RuCoB2 (P21/m) was studied in MACE-MPA-0 (machine-learned potential) (remark: doubtful: it relaxed to a cell whose proportions differ from the given one's by over 8%), where its formation energy equals -0.3 eV per atom.
SrFeO2 (P4/mmm) (ferromagnetic (001) planes stacked antiferromagnetically) was studied in WC, where its volume equals 13 Å³ per atom. Measurements on SrFeO2 (P4/mmm) find a volume of 13.84 Å³/atom (diffraction).
Co2OS (P-6m2) was studied in DFT-PBEsol (remark: doubtful: the cell is unstable against strain in DFT), where its elastic constant C11 equals 310.1 GPa, its elastic constant C12 equals 169.4 GPa, its elastic constant C13 equals 157.5 GPa, its elastic constant C33 equals 407.0 GPa and its elastic constant C44 equals -17.82 GPa.
Within DFT-r2SCAN, GaAlAsSb (R3m) (in the unit cell of GaAlPSb) is found to have a lowest optical phonon at the zone centre (negative if imaginary) of 52.03 cm⁻¹.